First-principles data

## RbAl₂I₇ (I4₁, no. 80)
PBE results
E_form: -0.87 eV per atom

## PdB (P6₃/mmc, no. 194)
r2SCAN results
E_form: -0.04 eV per atom

## Na3H(OH)2 (Ama2)
PBE results
E_form: -1.03 eV per atom

## Li₅CuO₂S (P4/mmm, no. 123)
r2SCAN results
E_form: -1.57 eV per atom

## Mn₃PdRh₂Te₃ (Imm2, no. 44)
r2SCAN results
E_form: -0.46 eV per atom

## AgCo₃CrSe₅ (Cm, no. 8)
r2SCAN results
E_form: -0.39 eV per atom

## Cs₂AuTaS₄ (Fddd, no. 70)
HSEsol results
E_form: -1.15 eV per atom

## Gd₄Ni₃Ru₃Ga₂ (C2/m, no. 12)
r2SCAN results
E_form: -0.44 eV per atom

## YPt₂Al (P6₃/mmc, no. 194)
r2SCAN results
E_form: -1.23 eV per atom

## LaAlSiH (I41md)
r2SCAN results
E_form: -0.57 eV per atom

## CaNiTi₂O₆ (R3, no. 146)
r2SCAN+U results
E_form: -2.94 eV per atom

## Zr₂BSe (R3̄m, no. 166), spin polarisation off
r2SCAN results
E_form: -1.20 eV per atom

## Ba₈(O₂)₉ (Immm, no. 71)
r2SCAN results
E_form: -1.86 eV per atom

## CaMn₂F₆ (C2/m, no. 12)
r2SCAN results
E_form: -3.31 eV per atom

## Ni₂As (P6̄2m, no. 189)
r2SCAN results
E_form: -0.21 eV per atom

## CrV3Se3S (P1)
r2SCAN results
E_form: -1.00 eV per atom

## Al2SiO5 (P21)
r2SCAN0 results
E_form: -3.28 eV per atom
experiment: Al2SiO5 (sillimanite, Pnma): formation enthalpy = -2587.8 kJ/mol, or -3.3525 eV/atom (298 K, adjusted within uncertainties for consistency among polymorphs, calorimetry and phase equilibria)

## magnesium tungstate (MgWO₄) (Cmcm, no. 63)
r2SCAN results
E_form: -2.60 eV per atom
experiment: MgWO4 (P2/c): formation enthalpy = -1517 kJ/mol (298 K)

## Y4P3 (Cmmm)
r2SCAN+rVV10 results
E_form: -1.59 eV per atom

## Sr₂AgSi₂O₇ (P4̄2₁m, no. 113)
r2SCAN results
E_form: -2.65 eV per atom

## K₂Nb₂O₅F (P4/mmm, no. 123)
r2SCAN results
E_form: -2.77 eV per atom

## double perovskite Gd₂ZnTiO₆
PBE results
E_form: -2.94 eV per atom

## RbGdTe4 (P4/nbm)
PBE results
E_form: -0.95 eV per atom

## CrPSe₃ (C2/m, no. 12)
r2SCAN results
E_form: -0.41 eV per atom

## ScVNi₂Sb₂ (R3m, no. 160)
r2SCAN results
E_form: -0.59 eV per atom

## Mn₄Ni₃Sb₄ (P4̄3m, no. 215)
r2SCAN results
E_form: -0.32 eV per atom

## CrO₂Cl₂ (P2₁, no. 4)
r2SCAN+rVV10 results
E_form: -1.34 eV per atom

## Ge₂HF₇ (R3m, no. 160)
rev-vdW-DF2 results
E_form: -2.10 eV per atom

## molybdenum disulfide (MoS₂) (R3m, no. 160)
PBE results
E_form: -0.89 eV per atom
experiment: MoS2 (P63/mmc): formation enthalpy = -275.7 kJ/mol (298 K)

## Y₄Os₃Ga₅ (Amm2, no. 38)
r2SCAN results
E_form: -0.52 eV per atom

## lithium metathioborate (LiBS₂) (I4̄2d, no. 122)
PBE results
E_form: -0.81 eV per atom

## TiMo2N3 (P63/mmc)
PBE results
E_form: -0.69 eV per atom